MnP-type PdSi in Pnma, (010) surface, 3.4 Å film by DFT-PBEsol → mean nearest-neighbour (NN) spacing 2.329 angstrom, z_max − z_min of the slab's atomic positions 1.478 angstrom, smallest interatomic separation 2.329 angstrom
SnSi in Pmma, (100) surface, 8.6 Å film, hydrogen-capped by DFT-PBEsol (remark: doubtful: it includes the strain energy of another functional's geometry) → E_surf with the bulk solid and H2 molecules as reference states 0.252 J m-2
dhcp Co by DFT-PBE → a-axis lattice constant 2.491 angstrom, c 8.071 angstrom, theoretical density 9.026 g/cm^3, mean nearest-neighbour (NN) spacing 2.478 angstrom, smallest interatomic separation 2.478 angstrom [measured: Co (hexagonal, P63/mmc): density 8.8 g/cm³ (293 K)]
GaAlN2(11-20) slab in P3m1, 4.7 Å thick film by DFT-PBE (remark: doubtful: it includes the strain energy of another functional's geometry) → γ_surf 2.08 J m-2
cubic LaH2 by DFT-PBEsol → electronic density of states near the Fermi level (within about 0.2 eV) 0.319 states/eV per atom, mean Fermi velocity ⟨vF⟩ 5.061 10⁵ m/s
La2Au3Sb in Pmm2, at a (001) biaxial strain of +1%, indices referred to the ordered structure's axes by DFT-PBE → electronic density of states near the Fermi level (within about 0.4 eV) 0.581 states/eV per atom
WC-type NbN in P-6m2, (11-20) surface, 4.4 Å film by DFT-PBE (remark: doubtful: it includes the strain energy of another functional's geometry) → γ_surf 2.90 J m-2
Pt2GeSi in Pmma by PET-MAD-S 1.6 (machine-learned potential) → compression modulus 155 GPa
Ba2CdAs2(100) slab in Cmc21, 9.1 Å thick film by PBE+D3 → E_vac − E_VBM 3.41 eV
LaGa2, (10-11) film, ≈9-Å-thick layer by DFT-PBE → a-axis lattice constant 4.347 angstrom, length of lattice vector b 11.66 angstrom, mean nearest-neighbour (NN) spacing 2.751 angstrom, thickness between the outermost atoms 6.427 angstrom
Cd3SeS2(110) slab in Cmc21, 6.3 Å thick film by HSE06@PBE → theoretical direct gap Eg,dir 2.799 eV
GaB3P4 in P-43m, neutral phosphorus vacancy, 32-atom simulation cell by DFT-PBE → average outward movement of the atoms coordinating the defect site -0.136 angstrom, largest displacement of a host atom 1.053 angstrom
β-Sn(100) slab, 8.9 Å thick film by DFT-PBE → mean nearest-neighbour (NN) spacing 3.049 angstrom, z_max − z_min of the slab's atomic positions 5.674 angstrom, smallest interatomic separation 3.019 angstrom
monoclinic CoGe in C2/m by DFT-PBE → a-axis lattice constant 11.71 angstrom, length of lattice vector b 3.759 angstrom, c 4.929 angstrom, theoretical density 8.161 g/cm^3, mean nearest-neighbour (NN) spacing 2.397 angstrom, conventional unit-cell parameter β 99.36 deg [measured: a = 11.65, b = 3.807, c = 4.945 Å (on the paper's own axes), density 8.24 g/cm³ (Ni3Sn4 type, pycnometric)]
Hf3TiCN3 in R3m by PET-OMAD-S (machine-learned potential) → elastic tensor component C44 190.7 GPa
FeCoNi in P3m1, zinc on the cobalt site, 25% Zn doping by DFT-r2SCAN → electronic density of states near the Fermi level (within about 0.4 eV) 0.782 states/eV per atom, spin polarisation near the Fermi level -62.54 %, M_tot per cell 18.9 μ_B, maximum site-projected spin moment 2.790 μ_B